B1 magnesium selenide, [110] axis strained uniaxially by -1.5% by RPBE+D3+SOC → hole effective mass (harmonic mean over directions) 0.365 m0, strain energy per atom 1.661 meV/atom, uniaxial stress (+ tensile, − compressive) -1.730 GPa
Au2S (Pn-3m), at 4 GPa by r2SCAN meta-GGA → hole effective mass (harmonic mean over directions) 0.422 m0
ordered KI0.75Cl0.25 (Pm-3m, cubic) by DFT (PBE) → hole effective mass (harmonic mean over directions) 1.185 m0, Hill shear modulus 6.19 GPa, Hill-averaged Young's modulus 15.73 GPa, maximum phonon frequency at Γ (simulation cell) 114.9 cm⁻¹, Hill-averaged Poisson ratio 0.271, aggregate compressional wave velocity VP 2.681 km s⁻¹
ordered Ge0.5Si0.5C (R3m, rhombohedral), (0001)-plane biaxial strain: +2.4%, cell clamped out of plane by DFT (PBEsol) → hole effective mass (harmonic mean over directions) 0.367 m0, strain energy per atom 19.27 meV/atom, mean in-plane stress σ∥ (positive = tensile) 10.71 GPa
antifluorite dilithium selenide, under 1.5 GPa by DFT (PBE) → hole effective mass (harmonic mean over directions) 0.560 m0
Al3PAs2 (P3m1, trigonal) by vdW-DF-C09 → hole effective mass (harmonic mean over directions) 0.268 m0
ordered Sc0.5In0.5N (R-3m, rhombohedral) by PW91 → hole effective mass (harmonic mean over directions) 0.421 m0
ordered CaTe0.25S0.75 (Pm-3m, cubic) by DFT (PBE) → hole effective mass (harmonic mean over directions) 0.417 m0, Hill shear modulus 33.47 GPa, Hill-averaged Young's modulus 81.92 GPa, maximum phonon frequency at Γ (simulation cell) 262.5 cm⁻¹, ΔE_mix vs. Fm-3m CaS and Fm-3m CaTe 94.61 meV/atom, Hill-averaged Poisson ratio 0.224
3C-carborundum, [110] axis strained uniaxially by +1% by DFT-LDA → hole effective mass (harmonic mean over directions) 0.515 m0, strain energy per atom 1.498 meV/atom, uniaxial stress (+ tensile, − compressive) 4.733 GPa; vs experimental value: unstrained SiC (3C, F-43m): hole mass 0.45 m_e
rock-salt barium monotelluride, (001)-plane biaxial strain: +2%, cell clamped out of plane by revPBE → hole effective mass (harmonic mean over directions) 0.298 m0
zinc-blende GaP (F-43m) by DFT (PBEsol) → hole effective mass (harmonic mean over directions) 0.205 m0; vs experimental value: hole mass 0.67 m_e (sphalerite)
BeZnSeTe (P3m1, trigonal) by DFT-LDA → hole effective mass (harmonic mean over directions) 0.322 m0
zinc-blende ZnSe, biaxially strained by +0.75% in the (001) plane by DFT (PBE) → hole effective mass (harmonic mean over directions) 0.216 m0, strain energy per atom 0.466 meV/atom, mean in-plane stress σ∥ (positive = tensile) 0.547 GPa; vs experimental value: unstrained ZnSe (F-43m): hole mass 0.6 m_e (density-of-states)
CsAu (Pm-3m), -1.2% biaxial strain in the (110) plane by DFT (PBEsol) → hole effective mass (harmonic mean over directions) 0.129 m0, Hill shear modulus 8.52 GPa, Hill-averaged Young's modulus 21.82 GPa, strain energy per atom 1.204 meV/atom, mean in-plane stress σ∥ (positive = tensile) -0.442 GPa
antifluorite disodium selenide (Fm-3m, cubic), under 1 GPa by vdW-DF (remark: doubtful) → hole effective mass (harmonic mean over directions) 0.843 m0
wurtzite AlSb (P63mc) by DFT (PBEsol) → hole effective mass (harmonic mean over directions) 0.210 m0, Hill shear modulus 28.51 GPa, Hill-averaged Young's modulus 72.71 GPa, elastic stiffness constant C11 95.94 GPa, elastic stiffness constant C12 37.13 GPa; vs experimental value: AlSb (F-43m): hole mass 0.4 m_e (mean value); AlSb (zincblende, F-43m): shear modulus 31.1 GPa (isotropic polycrystal average), Young's modulus 79.4 GPa (isotropic polycrystal average)
zinc-blende cadmium(II) telluride (F-43m, cubic), biaxially strained by -1% in the (110) plane by DFT (PBEsol) → hole effective mass (harmonic mean over directions) 0.138 m0, Hill shear modulus 13.90 GPa, Hill-averaged Young's modulus 37.72 GPa, strain energy per atom 1.452 meV/atom, mean in-plane stress σ∥ (positive = tensile) -0.656 GPa; vs experimental value: unstrained CdTe (F-43m): hole mass 0.63 m_e, shear modulus 14 GPa (polycrystal, 298 K); unstrained CdTe (zincblende, F-43m): Young's modulus 37 GPa
ordered CdS0.5Se0.5 (P-4m2, tetragonal), [001] axis strained uniaxially by +2% by rev-vdW-DF2 → hole effective mass (harmonic mean over directions) 0.173 m0, strain energy per atom 0.806 meV/atom, uniaxial stress (+ tensile, − compressive) 0.492 GPa
TiRuAl2 intermetallic (F-43m, cubic) by DFT (PBE) → hole effective mass (harmonic mean over directions) 0.605 m0
cubic boron monoarsenide, biaxially strained by +3% in the (001) plane by revPBE → hole effective mass (harmonic mean over directions) 0.212 m0
potassium calcium trifluoride (Pm-3m, cubic) by r2SCAN meta-GGA (remark: doubtful) → hole effective mass (harmonic mean over directions) 3.720 m0
rock-salt lithium fluoride, under 6 GPa by DFT-LDA (remark: doubtful) → hole effective mass (harmonic mean over directions) 2.228 m0
Ga2AlP2Sb (Cm, monoclinic) by rSCAN (remark: doubtful) → hole effective mass (harmonic mean over directions) 0.288 m0
calcite CaCO3 (R-3c) by r2SCAN+rVV10 → hole effective mass (harmonic mean over directions) 2.615 m0
sodium magnesium arsenide NaMgAs (P4/nmm, tetragonal), biaxially strained by -2% in the (001) plane by DFT-LDA → hole effective mass (harmonic mean over directions) 0.488 m0, strain energy per atom 4.667 meV/atom, mean in-plane stress σ∥ (positive = tensile) -1.749 GPa
sodium tantalum nitride NaTaN2 (R-3m, rhombohedral), biaxially strained by -2.4% in the (11-20) plane by r2SCAN meta-GGA → hole effective mass (harmonic mean over directions) 0.359 m0, strain energy per atom 15.94 meV/atom, mean in-plane stress σ∥ (positive = tensile) -9.217 GPa
layered LiRhO2 (R-3m, rhombohedral) by mBJ (remark: doubtful) → hole effective mass (harmonic mean over directions) 3.191 m0
cristobalite-like germanium(IV) selenide (I-42d, tetragonal) by rSCAN → hole effective mass (harmonic mean over directions) 0.480 m0
Al6P5N (P31m, trigonal) by DFT (PBE) → hole effective mass (harmonic mean over directions) 0.431 m0, ΔE_mix vs. P63mc AlN and P63mc AlP 78.45 meV/atom
zinc-blende InP (F-43m) by DFT (PBEsol) → hole effective mass (harmonic mean over directions) 0.110 m0, Hill shear modulus 32.03 GPa, Hill-averaged Young's modulus 82.81 GPa, elastic stiffness constant C11 94.34 GPa, elastic stiffness constant C12 52.62 GPa; vs experimental value: hole mass 0.4 m_e (averaged), shear modulus 34.3 GPa (isotropic average of measured elastic constants), Young's modulus 86 GPa, C11 101 GPa, C12 57.6 GPa (cubic ZnS structure)
rock-salt CsF (Fm-3m) by DFT-LDA → hole effective mass (harmonic mean over directions) 1.786 m0
hexagonal trilithium phosphide (P6_3/mmc, hexagonal), biaxially strained by +1% in the (11-20) plane by WC → hole effective mass (harmonic mean over directions) 0.611 m0